First-principles data

A (0 0 1)-oriented surface of rutile (TiO2) (4.4 Å thick film) was studied in revPBE, where its ionization energy equals 5.21 eV. Experiment gives it an ionisation energy of 7.36 eV (single crystal, (001) face, photoelectron spectroscopy).

Within DFT (PBEsol), a neutral O vacancy in MnP2O6 (P-31m) (27-atom cell) is found to have a net spin moment of the cell of 15 μB and a largest spin moment on one atom of 4.415 μB.

A two-dimensional structure of ThTe3 (P21/m, no. 11) (N = 2 layers) was studied in r²SCAN+D3(BJ), where its electron affinity equals 4.92 eV.

Within r²SCAN+D3(BJ), CdI2-type VTe2 is found to have a lattice constant a of 3.697 Å, a lattice constant c of 6.492 Å, a density of 6.617 g/cm³, a mean distance to the nearest neighbour of 2.709 Å and a mean spacing of the layers of 6.492 Å. Experiment gives it a = 3.689, c = 6.405 Å (CdI2 type).